Simulation summary

[r²SCAN+rVV10] Tl5InTe4 in P4/nbm: formation energy = -0.27 eV/atom
[r²SCAN+rVV10] NiCr2S2Cl4 in P-1: formation energy = -1.19 eV/atom
[DFT-r2SCAN] CdMn2SnS4 in Cmmm: formation energy = -0.73 eV/atom
[r²SCAN+U] BaMn3O4 in P21/m: formation energy = -2.16 eV/atom
[DFT-r2SCAN] Ac2MgS4 in Fddd: formation energy = -2.16 eV/atom
[DFT-r2SCAN] SmSb2Te in Cmcm: formation energy = -0.84 eV/atom
[DFT-r2SCAN] Co3FeSe8 in R-3: formation energy = -0.30 eV/atom
[DFT-r2SCAN] half-Heusler NbIrGe in F-43m: formation energy = -0.73 eV/atom
[DFT-r2SCAN] Cs2YSb2 in Immm: formation energy = -0.74 eV/atom
[DFT-r2SCAN] WO3 in R3c: formation energy = -2.30 eV/atom; vs measured: WO3 (monoclinic, P21/c): formation enthalpy = -842.7 kJ/mol (298 K)
[DFT-r2SCAN] ScWB3 in Cmcm: formation energy = -0.73 eV/atom
[r²SCAN+U] La2CrO2Br4 in P21: formation energy = -2.52 eV/atom
[DFT-r2SCAN] OsRhGeP7 in P1: formation energy = -0.45 eV/atom
[r²SCAN+rVV10] KBaMg3As3 in Pmmn: formation energy = -0.99 eV/atom
[r²SCAN+U] Ba2NiNbO6 in R-3m: formation energy = -2.73 eV/atom
[DFT-r2SCAN] TlSb2O6 in P-31m: formation energy = -1.34 eV/atom
[HSEsol] Na2AgP in Cmcm: formation energy = -0.37 eV/atom
[DFT-r2SCAN] NaBi in I41/amd: formation energy = -0.29 eV/atom; vs measured: NaBi (P4/mmm): formation enthalpy = -63.5 kJ/mol (powder)
[DFT-r2SCAN] ScSbO4 in I-4m2: formation energy = -2.51 eV/atom
[DFT-HSE06] NaCu2P in R-3m: formation energy = -0.23 eV/atom
[r²SCAN+rVV10] HgB2O3F2 in C2: formation energy = -2.22 eV/atom
[r²SCAN+D4] PBrCl4 in R3m: formation energy = -0.70 eV/atom
[DFT-r2SCAN] NiPdSi in P-62m: formation energy = -0.61 eV/atom
[r²SCAN+rVV10] Zn2BeMnTe4 in I-42m: formation energy = -0.50 eV/atom
[DFT-r2SCAN] LuMn5Bi6 in R3m: formation energy = -0.14 eV/atom
[r²SCAN+rVV10] RaBaFe2O5 in C2: formation energy = -2.32 eV/atom
[DFT-PBE] YScN2 in R-3m: formation energy = -1.75 eV/atom
[DFT-r2SCAN] Na5TlSe4 in C2: formation energy = -1.02 eV/atom
[DFT-r2SCAN] LiBO2 in P41212: formation energy = -2.54 eV/atom; vs measured: LiBO2 (P21/c): formation enthalpy = -1032.2 kJ/mol, or -2.6745 eV/atom (298.15 K)
[r²SCAN+U+rVV10] VCl3 in Fddd: formation energy = -1.49 eV/atom; vs measured: VCl3 (R-3): formation enthalpy = -137 kcal/mol (298 K)
[r²SCAN+U] Sr2Fe2W2O11 in R32: formation energy = -2.29 eV/atom
[DFT-r2SCAN] KNi2P2 in Cmcm: formation energy = -0.60 eV/atom